Simulation summary

## Sc2GeSi (Amm2), +0.5% biaxial strain in the (001) plane
GGA-PBE results
N(E) within ~0.2 eV of E_F: 0.508 states/eV per atom
⟨v_F⟩: 4.396 10⁵ m/s
energy difference ΔE with respect to the unstrained lattice: 0.708 meV atom⁻¹
average of the two in-plane principal stresses (tension taken as positive): 1.183 GPa

## orthorhombic CeNi₄Sn (Cmmm)
MACE-MPA-0 (machine-learned potential) results
lowest Γ-point phonon frequency excluding acoustic modes (imaginary reported as negative): 60.27 cm^-1

## GaSb, two-dimensional structure, lattice fixed to that of AlSb
LDA (VWN) results
computed energy gap: 0.00 eV

## rhombohedral Li₄AuCuSb₂ (R3m)
PET-OMat-S (machine-learned potential) results
B_0: 54 GPa

## NaGdO2 (I41/amd), +1% biaxial strain in the (001) plane
GGA-PBE results
volume per atom: 14.6 Å3/atom
observed: unstrained NaGdO2 (I41/amd): volume = 14.28 Å³/atom (diffraction)

## Ga2Al3As5 (I-4m2), at 6 GPa
PBE+D3 results
hole effective mass (harmonic mean over directions): 0.201 m₀

## orthorhombic In₄P₃As (Pmm2)
DFT-LDA results
effective mass of electrons: 0.03 m₀

## rhombohedral GaP (R-3m)
GW (G0W0 from PBE) results
computed energy gap: 1.28 eV
observed: GaP (phase not stated): band gap = 2.25 eV (298 K, from conductivity slope or optical absorption edge, not stated which)

## monoclinic Bi₄Ti₃O₁₂ (C2/m), -0.8% equibiaxial strain in (001)
GGA-PBE results
lattice parameter a: 5.504 angstrom
unit-cell edge length b: 5.405 angstrom
unit-cell parameter c: 17.11 angstrom
D_calc: 7.692 g/cc
mean distance to the closest neighbouring atom: 2.000 angstrom
minimum distance from O to its nearest neighbors: 1.790 angstrom
observed: unstrained Bi4Ti3O12 (phase not stated): density = 7.85 g/cm³ (298 K, orthorhombic crystals)

## tetragonal Cu₂GaN₂I (I-4m2)
BLYP results
lowest Γ-point phonon frequency excluding acoustic modes (imaginary reported as negative): 85.47 cm^-1

## Zr3Ti3In2C2 (P-4m2)
r²SCAN results
N(E) within ~0.2 eV of E_F: 0.602 states/eV per atom

## rhombohedral Li₂TaNbO₆ (R-3), -1.2% equibiaxial strain in (0001)
GGA-PBEsol results
strain along the (0001) plane normal: 0.877 %